{"formula": "RuFe3C4", "sg": "R3", "xc": "DFT-r2SCAN", "computed E_g (direct) [eV]": 0.568}
{"formula": "Y2GaN3", "sg": "I4/mmm, No. 139", "case": "same cell size and shape as Y2InN3", "xc": "PBE0@PBE", "computed E_g (direct) [eV]": 2.166}
{"formula": "InAlAsSb", "sg": "R3m, No. 160", "case": "(0001)-plane biaxial strain: -3.6%, cell clamped out of plane", "xc": "PBE0", "computed E_g (direct) [eV]": 1.388}
{"formula": "ilmenite-type MnGeO3", "case": "under an applied pressure of 20 GPa", "experiment": "MnGeO3 (R-3): ordered moment = 4.6 μB (for Mn, at 4.2 K, by neutron diffraction, on a powder)", "xc": "DFT-HSE06", "computed E_g (direct) [eV]": 4.003, "maximum site-projected spin moment [μB]": 4.525}
{"formula": "Pb2ZrTiO6", "sg": "P4mm, No. 99", "xc": "PBE0", "computed E_g (direct) [eV]": 4.728}
{"formula": "Sr4IBr7", "sg": "Cm, No. 8", "xc": "PBE0", "computed E_g (direct) [eV]": 5.835}
{"formula": "GeBi2Sb2Te7", "sg": "P3m1, No. 156", "xc": "PBE0@PBE", "remark": "doubtful: the step to a band edge, which was taken from another method's bands, may not hold here", "computed E_g (direct) [eV]": 0.887}
{"formula": "TiGeO4", "sg": "Cmmm, No. 65", "case": "-1.6% biaxial strain parallel to (001)", "xc": "GW (G0W0 from PBE)", "computed E_g (direct) [eV]": 2.739}
{"formula": "KLaTi2O6", "sg": "P4/mmm", "xc": "DFT-PBE", "computed E_g (direct) [eV]": 2.134}
{"formula": "BiSb3Se6", "case": "two-dimensional structure, in-plane ε_xx = ε_yy = +1.5%", "xc": "HSE06@PBE", "computed E_g (direct) [eV]": 1.267}
{"formula": "Pb2HfZrO6", "sg": "P4/mmm, No. 123", "case": "under an applied pressure of 5 GPa", "xc": "DFT-r2SCAN", "computed E_g (direct) [eV]": 2.908}
{"formula": "MoSSe", "sg": "P-3m1, No. 164", "xc": "GW (G0W0 from LDA)", "remark": "doubtful", "computed E_g (direct) [eV]": 3.648}